- cubic CuNi2O4 (Fd-3m): PBEsol c44 65.92 GPa, largest local magnetic moment (spin contribution) 0.333 μ_B, VRH Poisson's ratio 0.399, longitudinal sound velocity v_l (polycrystalline) 6.580 km s⁻¹, aggregate shear-wave velocity V_S 2.703 km s⁻¹, θ_D^el 431.5 K
- trigonal InAlPSb (P3m1): PBE+D3(BJ) c44 22.70 GPa, VRH Poisson's ratio 0.283, empirical-model Hv 4.421 GPa, longitudinal sound velocity v_l (polycrystalline) 4.660 km s⁻¹, aggregate shear-wave velocity V_S 2.563 km s⁻¹, θ_D^el 282.0 K
- Hg4SSeTe2 (P-42m): Stillinger-Weber (force field) c44 20.92 GPa, VRH Poisson's ratio 0.348, longitudinal sound velocity v_l (polycrystalline) 2.963 km s⁻¹, aggregate shear-wave velocity V_S 1.430 km s⁻¹, θ_D^el 154.1 K
- palladium (Pd): LAK c44 44.10 GPa, VRH Poisson's ratio 0.411, longitudinal sound velocity v_l (polycrystalline) 3.889 km s⁻¹, aggregate shear-wave velocity V_S 1.510 km s⁻¹, θ_D^el 200.8 K; vs experiment: C44 = 71.37 GPa (single crystal, 293 K, ultrasonic), Poisson's ratio = 0.393 (polycrystal, 291 K, pure, cast), longitudinal speed of sound = 4540 m/s (fcc, 293 K), transverse speed of sound = 1900 m/s (fcc), Debye temperature = 275 K (fcc, 298 K, calorimetric)
- trigonal In2GaNSb2 (P3m1): PET-OMat-S (machine-learned potential) c44 16.81 GPa, VRH Poisson's ratio 0.335, longitudinal sound velocity v_l (polycrystalline) 3.457 km s⁻¹, aggregate shear-wave velocity V_S 1.722 km s⁻¹, θ_D^el 191.9 K
- cubic perovskite cesium lead chloride: LDA c44 4.33 GPa, VRH Poisson's ratio 0.338, longitudinal sound velocity v_l (polycrystalline) 3.156 km s⁻¹, aggregate shear-wave velocity V_S 1.563 km s⁻¹, θ_D^el 162.2 K; vs experiment: C44 = 5.04 GPa (by ultrasound), Poisson's ratio = 0.373 (cubic perovskite, single crystal, 323 K, isotropic Hill average from single-crystal elastic constants, ultrasonic pulse), longitudinal speed of sound = 2.594 km/s (cubic perovskite, 323 K, isotropic Hill average from single-crystal constants, pulse ultrasonic elastic constants), transverse speed of sound = 1.166 km/s (cubic perovskite, 323 K, isotropic Hill average from single-crystal constants, pulse ultrasonic elastic constants), Debye temperature = 119 K (cubic perovskite, single crystal, 323 K, from elastic constants, isotropic Hill average from single-crystal elastic constants, ultrasonic pulse)
- hexagonal CuGa2SiN4 (P-6m2): MACE-MPA-0 (machine-learned potential) c44 46.60 GPa
- tetragonal TiNbRu2 (P4/mmm): MACE-MPA-0 (machine-learned potential) c44 57.52 GPa
- hexagonal boron arsenide (BAs) (P63/mmc): GFN1-xTB (tight binding) c44 3.59 GPa, VRH Poisson's ratio 0.278; vs experiment: BAs (cubic, F-43m): Poisson's ratio = 0.22
- tetragonal K2TaBiO6 (P4/mmm): PET-MAD-S 1.6 (machine-learned potential) c44 84.35 GPa, VRH Poisson's ratio 0.199, longitudinal sound velocity v_l (polycrystalline) 6.485 km s⁻¹, aggregate shear-wave velocity V_S 3.977 km s⁻¹, θ_D^el 546.9 K
- rhombohedral Ta2CSi (R-3m): PET-OMat-S (machine-learned potential) c44 17.01 GPa, VRH Poisson's ratio 0.423, longitudinal sound velocity v_l (polycrystalline) 4.493 km s⁻¹, aggregate shear-wave velocity V_S 1.637 km s⁻¹, θ_D^el 229.3 K
- tetragonal SnSiGe2 (P-4m2): PBEsol (remark: doubtful: differences from other cells or methods may come from unequal k-meshes, smearings or other settings) c44 49.17 GPa
- trigonal TiSi3C4 (P3m1): SevenNet-0 (machine-learned potential) c44 58.32 GPa
- In3BP4 (P-43m): PBEsol+D3(BJ) c44 52.99 GPa, VRH Poisson's ratio 0.293, empirical-model Hv 6.155 GPa, longitudinal sound velocity v_l (polycrystalline) 5.426 km s⁻¹, aggregate shear-wave velocity V_S 2.935 km s⁻¹, θ_D^el 353.4 K
- Fe2Ni5 (R-3m): EAM (force field) c44 76.42 GPa, VRH Poisson's ratio 0.319, longitudinal sound velocity v_l (polycrystalline) 5.712 km s⁻¹, aggregate shear-wave velocity V_S 2.947 km s⁻¹, θ_D^el 443.1 K
- trigonal Sn3CGe2 (P3m1): LDA c44 39.13 GPa